Computed values

CHGNet 0.3.0 (machine-learned potential) gives KCdI$_{3}$ (Pm$\bar{3}$m) (at 6 GPa) (remark: without LO-TO splitting) a highest optical phonon frequency at Γ of 156 cm^-1.

In experiments on TiO2 (P42/mnm), the volume is 10.39 Å³/atom (300 K, diffraction). LAK predicts that fluorite TiO$_{2}$ has a V/N of 9.4 Å3/atom.

GGA-PBE gives Ti$_{3}$Nb$_{5}$C$_{4}$ (P3m1) a density of 6.683 g/cm³, an average nearest-neighbor distance of 2.292 Å, a lattice parameter a of 3.079 Å, a length of lattice vector c of 19.86 Å and an avg. 1NN shell distance (Nb site) of 2.775 Å.

r²SCAN gives Sn$_{2}$Si$_{3}$CGe$_{4}$ (R3m) (remark: doubtful: it includes the strain energy of another functional's geometry) a formation energy from the elements of 0.41 eV/atom.

In the lab, LiF (Fm-3m) shows a band gap of 13.6 eV (direct, at zone centre). TPSS gives LiF (Pm$\bar{3}$m) a calculated minimum vertical band gap of 9.020 eV.

optB88-vdW predicts that Au$_{2}$NiAg (F$\bar{4}$3m) has a formation energy from the elements of 0.17 eV/atom.

PBE+D3(BJ) gives Hf$_{2}$ZrVS$_{8}$ (P$\bar{3}$m1) a largest single-site spin moment (m$_{max}$) of 1.069 μ_B.

Measurements on CdO (Fm-3m) find a volume of 12.94 Å³/atom (diffraction). PBE+rVV10L gives CdO (Fm-3m) a V/N of 13.5 Å3/atom.

GGA-PBE predicts that InAlPAs (P3m1) (-0.8% biaxial strain in the (0001) plane) has a strain energy of 1.390 meV per atom and a mean in-plane stress σ$_{∥}$ (positive = tensile) of -1.124 GPa.

optB88-vdW gives a two-dimensional crystal of MoSSe (remark: doubtful) an E$_{vac}$ − E$_{VBM}$ of 5.44 eV.

PBE0@PBE gives In$_{2}$GaAlS$_{6}$ (P$\bar{6}$m2) a calculated minimum vertical band gap of 2.014 eV.

When KBiS2 (R-3m) is measured, the volume is 27.18 Å³/atom (293 K, diffraction). GGA-PBEsol predicts that KBiS$_{2}$ (Imma) has a V/N of 25.6 Å3/atom.

PW91 gives Sr$_{2}$HfSnO$_{6}$ (P4/m) (remark: doubtful: it includes the strain energy of another functional's geometry) a formation energy from the elements of -2.86 eV/atom.

vdW-DF-C09 predicts that NiRu$_{3}$Si$_{8}$ (Pm$\bar{3}$m) has a lowest zone-center optical phonon frequency (negative if imaginary) of -85.70 cm^-1.

HSE06 predicts that Pb2TiSnO6 (P4/mmm) has a calculated energy gap of 3.09 eV.

SCAN predicts that Ru2CoNiAl4 (Cmmm) has a DOS near E$_{F}$ (about ±0.2 eV) of 0.420 states/eV per atom.

GGA-PBEsol predicts that Sr$_{2}$InMnO$_{5}$F (Pmmm) (remark: not the ground state) has a V/N of 12.8 Å3/atom.

GGA-PBEsol predicts that Au$_{2}$Pb (Fd$\bar{3}$m) (+0.8% biaxial strain in the (001) plane) has a lowest zone-center optical phonon frequency (negative if imaginary) of -26.95 cm^-1.

In experiments on Ni (Fm-3m), the ordered moment is 0.6 μB (for Ni, reduced to saturation at 0 K). GGA-PBEsol predicts that hcp Ni (P6$_{3}$/mmc) has a DOS near E$_{F}$ (about ±0.2 eV) of 1.985 states/eV per atom, an average Fermi velocity of 2.135 10⁵ m/s, a spin polarization near the Fermi level of -82.51 % and a largest single-site spin moment (m$_{max}$) of 0.590 μ_B.

r²SCAN gives NbSi6C7 (R3m) (+1% biaxial strain in the (0001) plane) a lattice parameter a of 3.145 Å, a length of lattice vector c of 54.34 Å, a density of 3.699 g/cm³, an average nearest-neighbor distance of 1.908 Å, a smallest first-neighbour distance of silicon of 1.883 Å and a longest Si–X distance (X = first-shell neighbor) of 1.915 Å.

As measured, Si (Fd-3m) has a highest zone-centre phonon of 520 cm⁻¹ (Raman scattering). GGA-PBE gives diamond cubic Si (remark: without LO-TO splitting) a highest optical phonon frequency at Γ of 503 cm^-1.

r2SCAN+rVV10 predicts that ordered CsBr$_{0.5}$Cl$_{0.5}$ (P4/mmm) (remark: doubtful: it includes the strain energy of another functional's geometry) has a formation energy from the elements of -2.26 eV/atom.

GGA-PBEsol predicts that CoAgCu (P3m1) (-4.5% biaxial strain in the (0001) plane, other dimensions held) has an average nearest-neighbor distance of 2.469 Å, a smallest first-neighbour distance of copper of 2.443 Å and a longest Cu–X distance (X = first-shell neighbor) of 2.673 Å.

GGA-PBEsol predicts that HfNbC2 (P4/mmm) has a DOS near E$_{F}$ (about ±0.2 eV) of 0.297 states/eV per atom and an average Fermi velocity of 7.114 10⁵ m/s.

r²SCAN gives WMoSSe$_{3}$ (P3m1) (remark: doubtful: it includes the strain energy of another functional's geometry) a formation energy from the elements of -0.72 eV/atom.

PBE+U predicts that Cu4Co6SO12 (Fmm2) has a formation energy from the elements of -0.95 eV/atom.

r2SCAN+D3(BJ)-ATM predicts that GeSSe (P3m1) (remark: doubtful) has a direction-averaged hole mass m$_{h}$ (harmonic mean) of 0.540 m_e.

When HfO2 (amorphous) is measured, the band gap is 5.7 eV (electron energy loss spectroscopy). PBE0@PBE predicts that c-HfO$_{2}$ has a calculated energy gap of 6.39 eV.

Measurements on unstrained As2Se3 (phase not stated) find an electron mass of 0.36 m_e. PBE+D3(BJ) predicts that As$_{2}$Se$_{3}$ (C2/m) (+1% uniaxial strain along [001]) has an electron effective mass m* of 0.21 m_e.

GGA-PBEsol gives Cu$_{4}$OCl$_{2}$ (I4/mmm) (at 6 GPa) a lattice parameter a of 3.728 Å, a length of lattice vector c of 13.49 Å, a density of 6.043 g/cm³, an average nearest-neighbor distance of 2.063 Å, a smallest first-neighbour distance of oxygen of 1.864 Å and a longest O–X distance (X = first-shell neighbor) of 1.864 Å.

MACE-MPA-0 (machine-learned potential) predicts that Ba$_{2}$CdO$_{3}$ (C2/c) has a V/N of 20.3 Å3/atom.

revPBE+D3(BJ) gives SrMgSeTe (R3m) an electron effective mass m* of 0.19 m_e.